DFT results

MnCo2Ir2ZnGa2 (P4mm) was studied in r2SCAN meta-GGA, where its V/N equals 12.7 A^3/atom. AlFe<sub>3</sub>Ti<sub>2</sub> (P4/mmm, tetragonal) (+1% [001] uniaxial strain) was studied in rMS-RPBEl, where its V/N equals 12.5 A^3/atom. Mo<sub>5</sub>VSi<sub>2</sub> (P-4m2, tetragonal) was studied in MACE-MPA-0 (machine-learned potential), where its V/N equals 14.6 A^3/atom. MnGa<sub>4</sub>CuSe<sub>8</sub> (R3m, rhombohedral) ((0001) plane strained biaxially by +1.5%) was studied in HSE06 hybrid DFT, where its V/N equals 22.2 A^3/atom. Al<sub>8</sub>Fe<sub>4</sub>U (I4/mmm, tetragonal) was studied in DFT (PBEsol), where its V/N equals 14.0 A^3/atom. Within DFT-LDA, MnB2 (P6/mmm) (+1.2% uniaxial strain along [0001]) is found to have a V/N of 7.2 A^3/atom. Experimentally, unstrained MnB2 (P6/mmm) has a volume of 7.93 Å³/atom (diffraction). In3Al2N4Sb (R3m) (at 4.5 GPa) was studied in DFT-LDA, where its V/N equals 15.6 A^3/atom. Within rev-vdW-DF2, ordered PbSn<sub>3</sub>Se<sub>3.5</sub>S<sub>0.5</sub> (Cm, monoclinic) is found to have a V/N of 27.1 A^3/atom.